DFT results

DFT-PBEsol run on ordered Si2.5Ge0.5C2 (Cm, No. 8), neutral Ge self-interstitial (Ge_i), 30-atom supercell finished: max. displacement of host atoms = 2.044 angstrom
DFT (r2SCAN) run on Al2NP (C222, No. 21), Se-on-P substitution (Se_P), (110) biaxial strain ε∥ = +0.8% (ordered-cell indexing), 1 of 8 sublattice sites finished: energy of substitution = -0.40 eV
SevenNet-0 (machine-learned potential) run on ordered Si0.5Ge0.5 (P-3m1, No. 164), neutral Cu at an interstitial site (Cu_i), 36-atom host supercell, Si-rich regime finished: formation enthalpy = 0.76 eV
DFT (LDA) run on SnHgSeTe (Pm), Al substituting for Hg (next to 1 Se and 5 Te), under -1.6% of biaxial strain in the (100) plane ({100} on the underlying tetragonal axes), 1 in 8 finished: electronic density of states near the Fermi level (within about 0.4 eV) = 0.333 states/eV per atom
DFT-PBE run on (100) NiLiP surface (P4/nmm, No. 129), film thickness 3.7 Å finished: electronic density of states near the Fermi level (within about 0.2 eV) = 0.488 states/eV per atom
DFT (r2SCAN) run on Nb4CP3 (P3m1, No. 156) finished: electronic density of states near the Fermi level (within about 0.4 eV) = 0.467 states/eV per atom
DFT-PBE run on (10-10) HfN surface (P6_3/mmc, No. 194), film thickness 8.2 Å finished: E_vac − EF = 3.83 eV; vs observed: HfN (Fm-3m): work function 3.7 eV
DFT-PBEsol run on GaAlIn4As6 (Cm, No. 8) finished: volume per atom = 26.2 A^3/atom
DFT-PBE run on Mn2NH (R-3m, No. 166) finished: electronic density of states near the Fermi level (within about 0.4 eV) = 0.553 states/eV per atom, degree of spin polarisation around EF = -8.16 %, maximum local spin moment = 1.687 Bohr magnetons
DFT (LDA) run on CdPb2Cl6 (P-31m) finished: hole effective mass (harmonic mean over directions) = 0.587 mₑ, modulus of rigidity (Hill average) = 10.76 GPa, Young's modulus (Voigt–Reuss–Hill average) = 30.10 GPa, elastic constant C11 = 68.21 GPa, elastic constant C12 = 46.31 GPa, elastic constant C13 = 46.49 GPa
DFT (r2SCAN) run on ordered W0.5Mo0.5S2, Se-on-S substitution (Se_S) (next to 1 Mo and 2 W) in a sheet, 1/24 substitution (remark: doubtful) finished: electron affinity = 4.19 eV
DFT-PBEsol run on blue gold (In2Au), (110) slab, film thickness 6.9 Å (remark: doubtful) finished: electronic density of states near the Fermi level (within about 0.2 eV) = 0.399 states/eV per atom
DFT (LDA) run on MoN (P6_3/mmc, No. 194), Bi-on-Mo substitution (Bi_Mo) (site 1 of 2), 1/16 substitution finished: electronic density of states near the Fermi level (within about 0.4 eV) = 0.412 states/eV per atom
r²SCAN+rVV10 run on (11-20) AuYGe surface (P6_3mc, No. 186), film thickness 6.6 Å (remark: doubtful: it includes the strain energy of another functional's geometry) finished: surface energy γ = 1.61 J m-2
DFT-PBE run on Be2SiGeAs2P2 (P1) finished: mean separation ⟨d⟩ between silicon and its 4 closest neighbors = 2.352 angstrom
DFT-PBEsol run on (110) NiCoFe2 surface (Pmmm, No. 47), film thickness 4.0 Å finished: avg. NN distance rNN = 2.330 angstrom, extent of the slab's atomic coordinates along the surface normal = 2.192 angstrom, shortest interatomic distance = 2.315 angstrom
DFT-PBEsol run on GeS, Pb-on-Ge substitution (Pb_Ge) in a sheet, 1/16 substitution (remark: doubtful) finished: electron affinity = 3.50 eV
PBE+D3(BJ) run on CuSb2GaTe5 (P3m1, No. 156), I-on-Te substitution (I_Te) (site 5 of 5), 1/20 substitution finished: lattice parameter a = 4.135 angstrom, cell parameter along the c axis = 16.48 angstrom, doped-site bond distance d_avg, averaged over the 3 nearest neighbours = 3.164 angstrom, ΔV/V (per-atom volumes) = 1.314 %
DFT-PBEsol run on Ge2SiN4 (P2_1/m, No. 11), neutral vacancy on the N sublattice (V_N) (site 2 of 4), 28-atom supercell finished: average outward displacement of the defect's nearest neighbors = -0.114 angstrom, max. displacement of host atoms = 0.359 angstrom
DFT-PBEsol run on CrTe, (10-10) film, about 10 Å thick, with S for the outermost Te finished: E_vac − EF = 4.58 eV
DFT (LDA) run on NiSi, (001) film, about 11 Å thick, with Pt for the outermost Ni finished: electronic density of states near the Fermi level (within about 0.2 eV) = 0.327 states/eV per atom
SevenNet-0 (machine-learned potential) run on TiBiO3 (R-3c, No. 167) (remark: doubtful: it relaxed to a cell whose proportions differ from the given one's by over 8%) finished: ΔHf = -2.05 eV/atom
DFT-PBEsol run on (100) Cu3Ag2Ni surface (C2/m, No. 12), film thickness 11.9 Å finished: E_vac − EF = 4.52 eV
DFT-PBE run on GaIn5P6 (P3m1, No. 156) finished: calculated largest spacing between adjacent energy levels near the Fermi level = 0.641 eV, calculated energy gap between occupied and unoccupied states = 0.641 eV
r²SCAN+rVV10 run on MnS (I-4m2, No. 119), Ga-on-Mn substitution (Ga_Mn), 1/16 substitution finished: net μ_spin per cell = 4 Bohr magnetons, maximum local spin moment = 4.127 Bohr magnetons
DFT-PBE run on hcp Zn (P63/mmc), (10-11) surface, 8.3 Å film finished: electronic density of states near the Fermi level (within about 0.4 eV) = 0.278 states/eV per atom
PET-OMAD-S (machine-learned potential) run on CdCaS2O8 (Amm2, No. 38) finished: volume per atom = 12.4 A^3/atom
DFT-PBEsol run on TaCu (R-3m) finished: lattice parameter a = 2.755 angstrom, cell parameter along the c axis = 13.66 angstrom, calculated density = 13.56 g/cm^3, avg. NN distance rNN = 2.755 angstrom, shortest interatomic distance = 2.755 angstrom
PBE+D4 run on CaF2 (Fm-3m, No. 225), La-on-Ca substitution (La_Ca), 1/8 substitution finished: calculated largest spacing between adjacent energy levels near the Fermi level = 6.780 eV, calculated energy gap between occupied and unoccupied states = 0.000 eV; vs observed: undoped CaF2 (fluorite, Fm-3m): band gap 12.0 eV
PET-OMat-S+D3(BJ) (machine-learned potential) run on rhombohedral Bi2Se3, two-dimensional (2D) nanosheet, number of layers: 1 finished: ΔHf = -0.33 eV/atom
MACE-MPA-0 (machine-learned potential) run on In2Te5 (I4/m) finished: volume per atom = 36.8 A^3/atom; vs observed: In2Te5 (C2/c): volume 35.19 Å³/atom (diffraction)
PBE0@PBE run on WO2 (P63/mmc) finished: calculated bandgap = 2.44 eV